Simulation summary

When Mg0.25Zn0.75O (alloy, wurtzite, P63mc) is measured, the band gap is 3.8 eV (film, 300 K, optical absorption). When ordered Mg<sub>0.25</sub>Zn<sub>0.75</sub>O in #156 is calculated with HSE06@PBE, the calculated E<sub>g</sub>^dir is 2.797 eV.
When C (Fd-3m) is measured, the smallest direct gap is 7.4 eV (diamond, 300 K). We ran HSEsol on C in #227 and found that its calculated E<sub>g</sub>^dir is 6.940 eV.
In the lab, SrCl2 (Fm-3m) shows a band gap of 7.5 eV (Cl K and L2). We ran r²SCAN on fluorite-type SrCl2 in Fm-3m and found that its calculated E<sub>g</sub>^dir is 5.993 eV.
When Si (Fd-3m) is measured, the smallest direct gap is 3.4 eV (298 K, at Γ). We ran GW (G₀W₀@PBE) on diamond cubic Si in #227 and found that its calculated E<sub>g</sub>^dir is 3.170 eV.
We ran HSEsol on Na2O in Pnma (+3% uniaxial strain along [100]) and found that its calculated E<sub>g</sub>^dir is 3.098 eV.
When unstrained RbCl (NaCl type, Fm-3m) is measured, the band gap is 8.2 eV. We ran GW (G₀W₀@PBEsol) on RbCl in #221 ((110) biaxial strain, ε = -1.2%) and found that its calculated E<sub>g</sub>^dir is 7.792 eV.
We ran PBE on Sc<sub>5</sub>InN<sub>6</sub> in #65 ((100) biaxial strain, ε = +1%) and found that its calculated E<sub>g</sub>^dir is 0.522 eV.
When BaPbSn<sub>2</sub>O<sub>6</sub> in #123 (ε_[110] = -0.8%, uniaxial) is calculated with HSE06@PBE, the calculated E<sub>g</sub>^dir is 3.578 eV.
We ran PBE on Zr<sub>3</sub>Ge<sub>3</sub>N<sub>8</sub> in #146 and found that its calculated E<sub>g</sub>^dir is 2.376 eV.
When ordered Ga<sub>0.5</sub>Al<sub>0.5</sub>As in #156 is calculated with r²SCAN, the calculated E<sub>g</sub>^dir is 1.208 eV.
When a two-dimensional structure of ZnH<sub>2</sub>O<sub>2</sub> is calculated with HSE06@PBE, the calculated E<sub>g</sub>^dir is 4.296 eV.
When ScP in #225 (cell parameters taken from PrP) is calculated with LAK (remark: doubtful: the gap is so narrow that the bands may be crossed or inverted), the calculated E<sub>g</sub>^dir is 0.958 eV.
When unstrained Zr0.5Ti0.5O2 (alloy, Pbcn) is measured, the band gap is 3.65 eV (diffuse reflectance at room temperature). When ordered Zr<sub>0.5</sub>Ti<sub>0.5</sub>O<sub>2</sub> in #119 ((001) biaxial strain, ε = +1.6%) is calculated with GW (G₀W₀@PBE), the calculated E<sub>g</sub>^dir is 3.920 eV.
We ran PBE on Cu<sub>3</sub>TaTe<sub>3</sub>Se in #160 ((10-10) biaxial strain, ε = -2.4%) and found that its calculated E<sub>g</sub>^dir is 1.425 eV.
When ordered Ge<sub>0.5</sub>Si<sub>0.5</sub>S<sub>2</sub> in #82 (+2% (001) biaxial strain, out-of-plane dimension fixed) is calculated with HSE06@PBE, the calculated E<sub>g</sub>^dir is 3.723 eV.
When CdAl<sub>2</sub>Se<sub>2</sub>Te<sub>2</sub> in #5 ((001) biaxial strain, ε = -1.5%) is calculated with PW91, the calculated E<sub>g</sub>^dir is 1.581 eV.